DFT results

According to r²SCAN, a neutral Sr vacancy (site 4 of 5) in Sr14CaMg (P4/mmm) (32-atom cell, from the pure elements) has a defect formation energy of 1.2 eV.
According to MS0, P_N (next to 4 Hf, 1 V and 1 W) in HfV2WN2 (P4mm, No. 99) (with 25% phosphorus) has a near-Fermi-level density of states (DOS, window half-width ≈ 0.4 eV) of 0.584 states/eV per atom.
According to OFR2, neutral Sn_Ti in HfTiSnS6 (P3m1, No. 156) (36-atom supercell, elemental reference states) (remark: doubtful: it includes the strain energy of another functional's geometry) has a defect formation energy of 3.1 eV.
At the r2SCAN+SOC level, neutral V_In in ZrInSn (Cmcm, No. 63) (36-atom supercell, elemental reference states) (remark: doubtful: it includes the strain energy of another functional's geometry) shows a defect formation energy of 1.3 eV.
At the LDA level, Pb_Al in L12 TiAl3 (Pm-3m, No. 221) (substitution level 1/24) (remark: doubtful: it includes the strain energy of another functional's geometry) shows a substitution energy E_sub of 1.9 eV.
According to HSE06, trigonal GeSb4Te7 has a calculated max. energy gap near EF of 0.549 eV and a calculated E_gap (HOMO-LUMO) of 0.549 eV. In the lab, GeSb4Te7 (amorphous) shows an optical gap of 0.5 eV (film, optical transmission).
According to GGA-PBEsol, a (010) thin film of Ru2CuAl3 (≈12-Å-thick layer, film plane {110} in the underlying cubic frame, outermost Ru exchanged for W) has a calculated energy gap of 0.0 eV.
At the SevenNet-l3i5 (machine-learned potential) level, Pd7PtSn (Fmm2) shows a vt (polycrystal) of 1.900 km s⁻¹ and a Debye characteristic temperature from elastic data of 253.2 K.
At the r²SCAN level, neutral Zn_Zr in ScZrZn2 (P4/mmm, No. 123) (periodic cell with 32 atoms) shows a largest displacement of a host atom of 0.114 Å.
According to GGA-PBEsol, the Ta2NbIn2Se6 (10-11) surface (R32, No. 155) (15.2 Å thick) has a γ_surf of 1.0 J/m2.
At the MACE-MPA-0+D3(BJ) (machine-learned potential) level, Te_S in α-YSF (P4/nmm, No. 129) (substitution level 1/8) shows a substitution energy E_sub of 2.5 eV.
At the HISS level, the ScAsSe (001) surface (Pnma, No. 62) (18.1 Å thick) (remark: doubtful: it includes the strain energy of another functional's geometry) shows a γ_surf of 0.7 J/m2.
According to HSE06+D3(BJ), a nanosheet of MoReS4 (Cm, No. 8) (2 ML) (remark: doubtful) has a conduction band minimum below the vacuum level of 4.3 eV.
According to rVV10, Hf2ZrS4Te2 (C2/m, No. 12) has a heat of formation of -1.4 eV/atom.
According to HSE06, In3GaAl4Sb8 (Pm, No. 6) has a volume of 31 A^3/atom.
According to rVV10, a nanosheet of WMo3Se4Te4 (Cm, No. 8) (2 ML) has an average electron effective mass of 0.60 m₀.
At the GGA-PBEsol level, the Y3Co2Zn (110) surface (P4/mmm, No. 123) (7.1 Å thick) shows a γ_surf of 1.3 J/m2.
According to rMS-RPBEl, a neutral B interstitial in Mg3BN3 (P63/m) (28-atom cell) has a net spin magnetisation per cell of 1 μ_B and a highest spin moment of any atom of 0.259 μ_B.
According to HSE12s, CaLa3Pt8 (R3m) has a near-Fermi-level density of states (DOS, window half-width ≈ 0.4 eV) of 0.430 states/eV per atom.
At the DSH level, Be_Li (site 2 of 2) in Föppl-structure LiO (substitution level 1/16) shows a calculated E_gap (HOMO-LUMO) of 5.416 eV, a net spin magnetisation per cell of 1 μ_B and a highest spin moment of any atom of 0.471 μ_B.
According to GGA-PBEsol, the MgZr2Sn (100) surface (I4/mmm, No. 139) (4.3 Å thick) has a near-Fermi-level density of states (DOS, window half-width ≈ 0.2 eV) of 1.791 states/eV per atom.
According to r²SCAN, Ru_Al in 2H-AgAlO2 (substitution level 1/8) has a length of lattice vector a of 2.910 Å, a cell length c of 12.28 Å, an average nearest-neighbor distance at the 6-coordinate dopant site of 2.033 Å and a ΔV/V (per-atom volumes) of 2.291 %.
According to GGA-PBEsol, Ba2HfS2Se2 (I4/mmm) has a calculated energy gap of 0.5 eV.
According to HSE06+D3, TlCl3 (C2/m) has a volume of 29 A^3/atom.
According to SOGGA, Al_Ni (site 2 of 3) in MnFe5PdNi3 (P4mm, No. 99) (with 16.7% aluminum) has a near-Fermi-level density of states (DOS, window half-width ≈ 0.4 eV) of 0.976 states/eV per atom, a near-EF spin polarization of -30.55 %, a net spin magnetisation per cell of 36.15 μ_B and a highest spin moment of any atom of 3.029 μ_B.
At the GGA-PBEsol level, the Ti5Rh4Pd (110) surface (P4/mmm, No. 123) (8.2 Å thick) shows a γ_surf of 2.1 J/m2.
At the GGA-PBEsol level, the AuAgIn (110) surface (I4mm, No. 107) (6.7 Å thick) shows an electron work function of 4.4 eV.
According to HSEsol, D019 WCo3 (P6_3/mmc, No. 194) has a near-Fermi-level density of states (DOS, window half-width ≈ 0.4 eV) of 0.337 states/eV per atom, a near-EF spin polarization of 6.90 % and a highest spin moment of any atom of 1.122 μ_B.
At the AM05 level, the PbSbO2I (010) surface (P2_1/m, No. 11) (10.6 Å thick) shows a calculated lowest direct band-gap energy E_dir of 2.259 eV. As measured, bulk PbSbO2I (alloy, I4/mmm) has a band gap of 2.48 eV (UV/Vis diffuse reflectance).
According to GGA-PBEsol, the (10-10) surface of SrPtZn (P-62m) (6.3 Å film) has an electron work function of 2.6 eV.
According to GGA-PBEsol, Cd_Cu in CoCuAl (F-43m, No. 216) (substitution level 1/16) (remark: doubtful: the cells may be in different spin or electronic states, so their differences needn't come from the stated change) has a substitution energy E_sub of 1.1 eV.
At the N12 level, the Mg2LaPt2 (100) surface (I4/mmm, No. 139) (10.2 Å thick) shows an electron work function of 3.2 eV.